PBEsol run on ZnCdSeTe [Pmm2], -1% uniaxial deformation along [010] finished: average volume per atom = 28 Å^3/atom
HSE06@PBE run on SnSi5C6 [P3m1], +2.4% biaxial strain in the (0001) plane, other dimensions held finished: calculated smallest direct gap = 3.591 eV
PBE run on Ti2NbW3Al10 [P4mm] finished: D(E) averaged from about 0.4 eV below to about 0.4 eV above E_F = 0.494 states/eV per atom
PET-OMat-S (machine-learned potential) run on InAl6Sb7 [R3m] finished: G_H = 25.60 GPa, polycrystalline Young's modulus (Hill) = 64.87 GPa, single-crystal elastic constant C11 = 84.79 GPa, single-crystal elastic constant C12 = 29.56 GPa, single-crystal elastic constant C13 = 24.09 GPa, single-crystal elastic constant C33 = 92.54 GPa
PBE0+D3(BJ) run on MgZn3O4 [P3m1], under biaxial strain of +1.2% in the (0001) plane finished: calculated smallest direct gap = 3.526 eV; vs experimental value: MgZn3O4 (alloy, P63mc): band gap = 3.83 eV (film, optical absorption)
PBE+D3(BJ) run on cinnabar-type mercuric selenide, lattice fixed to that of HgS finished: single-crystal elastic constant C33 = 76.59 GPa, single-crystal elastic constant C44 = 28.27 GPa, polycrystalline Poisson's ratio ν (Hill average) = 0.324; vs experimental value: unstrained HgSe (F-43m): Poisson's ratio = 0.361 (isotropic average of measured elastic constants)
PBEsol run on Nb4AsP3 [Pmm2], under biaxial strain of -2% in the (001) plane finished: D(E) averaged from about 0.2 eV below to about 0.2 eV above E_F = 0.172 states/eV per atom, strain energy per atom = 15.72 meV/atom, avg. in-plane stress (+ = tension) = -7.691 GPa
LDA run on TiSnS3Se [P3m1] finished: G_H = 27.73 GPa, polycrystalline Young's modulus (Hill) = 68.86 GPa, single-crystal elastic constant C11 = 148.0 GPa, single-crystal elastic constant C12 = 36.59 GPa, single-crystal elastic constant C13 = 16.85 GPa, single-crystal elastic constant C33 = 41.80 GPa
r2SCANh run on BiMnS3 [C2/m] finished: net magnetic moment μ = 0.0 μB/atom
LDA run on Mn2SSe [P4mm], under biaxial strain of +0.5% in the (001) plane finished: net magnetic moment μ = 0.0 μB/atom
GFN1-xTB (tight binding) run on Si2C3 [I-4m2], [001] axis strained by +2.4%, remaining dimensions unchanged finished: calculated smallest direct gap = 2.461 eV
PET-OMat-S (machine-learned potential) run on cubic trivanadium silicide, under biaxial strain of +1% in the (001) plane finished: average volume per atom = 13 Å^3/atom; vs experimental value: unstrained V3Si (Pm-3n): volume = 13.15 Å³/atom (diffraction)